DFT results

formula & space group & functional & C$_{33}$ [GPa] & C$_{44}$ [GPa] & C$_{66}$ [GPa] & measured \\
\hline
Ca$_2$N (dicalcium nitride) & No. 166 & SCAN & 56.7 & 3.5 & 39.5 & - \\
CrVO4-type indium vanadate & - & DFT-PBEsol & 142 & 44.5 & 34.3 & - \\
monoclinic zinc tungstate & - & MS2 & 294 & 67.0 & 26.1 & - \\
zinc-blende boron arsenide & - & RPBE & 258 & 140 & 140 & C44 = 173 GPa (single crystal, 295 K, picosecond interferometry) \\
otavite (CdCO3) & R-3c & DFT-PBE & 93.8 & 29.0 & 39.8 & - \\
skutterudite cobalt triarsenide & - & r2SCAN+D3 & 282 & 91.7 & 91.7 & - \\
RuO$_2$ (ruthenium dioxide) & No. 205 & DFT-PBEsol & 504 & 174 & 174 & C44 = 144 GPa (Brillouin scattering) \\
cyanospinel potassium tetracyanocadmate & - & DFT (r2SCAN) & 22.1 & 2.8 & 2.8 & - \\
PbCrO$_4$ (lead chromate) & No. 14 & B3LYP & 44.7 & 21.7 & 15.8 & - \\
MnP-type NiSi & Pnma & hybrid DFT (HSE06) & 261 & 130 & 143 & - \\
YBCO (Ba2YCu3O7) & - & rVV10 & 156 & 49.5 & 82.5 & - \\
CeCoIn5 & P4/mmm & DFT (r2SCAN) & 127 & 37.9 & 43.6 & - \\